DFT results

When magnesium hexafluorostannate in R-3 is calculated with r2SCAN+D3(BJ), the lowest optical-branch frequency at the BZ center (negative for an imaginary mode) is 126.5 cm-1, the ε_∞ (isotropic average) is 2.057, the direction-averaged n(0) is 1.434 and the linear birefringence (e-ray index minus o-ray index) is 0.004.
When Ga4BSb5 in R3m (lattice fixed to that of Al4BSb5) is calculated with DFT-PBEsol, the lowest optical-branch frequency at the BZ center (negative for an imaginary mode) is 34.33 cm-1.
When CV2 in P-3m1 (shear strain of +5.4% between the [0001] and [1-100] directions) is calculated with DFT-PBEsol, the lowest optical-branch frequency at the BZ center (negative for an imaginary mode) is 220.5 cm-1.
When Rb2AsOF5 in I4mm (+1% biaxial strain in the (110) plane, other dimensions held) is calculated with DFT-r2SCAN, the lowest optical-branch frequency at the BZ center (negative for an imaginary mode) is 53.43 cm-1, the ε_∞ (isotropic average) is 2.023 and the direction-averaged n(0) is 1.422.
We ran DFT-r2SCAN on ordered Ge0.25Sn0.75Te0.75Se0.25 in Amm2 and found that its lowest optical-branch frequency at the BZ center (negative for an imaginary mode) is 26.40 cm-1.
When Ca2Co4B4ON in Cmmm is calculated with DFT-HSE06, the lowest optical-branch frequency at the BZ center (negative for an imaginary mode) is 173.2 cm-1.
We ran DFT-PBEsol on bismuth oxyselenide in I4/mmm (ε_[100] = +1%, uniaxial) and found that its lowest optical-branch frequency at the BZ center (negative for an imaginary mode) is 45.33 cm-1, its lattice thermal conductivity (κ_xx + κ_yy + κ_zz)/3 at room temperature is 2.430 W/(m·K), its lattice thermal conductivity perpendicular to the c axis at room temperature is 2.900 W/(m·K), its κ_L along the c axis at room temperature is 1.491 W/(m·K) and its average κ_L at room temperature (isotopically pure) is 2.446 W/(m·K). When unstrained Bi2O2Se (I4/mmm) is measured, the thermal conductivity is 1 W/(m K) (polycrystal, 295 K, measured total). When unstrained Bi2O2Se (I4/mmm) is measured, the thermal conductivity is 1.74 W/(m K) (single crystal, in the basal plane, 300 K, frequency-domain thermoreflectance) and the thermal conductivity is 0.92 W/(m K) (single crystal, along c, 300 K, frequency-domain thermoreflectance).
We ran DFT-HSE06 on CsPbCO3F in P-6m2 (remark: doubtful) and found that its lowest optical-branch frequency at the BZ center (negative for an imaginary mode) is -112.7 cm-1.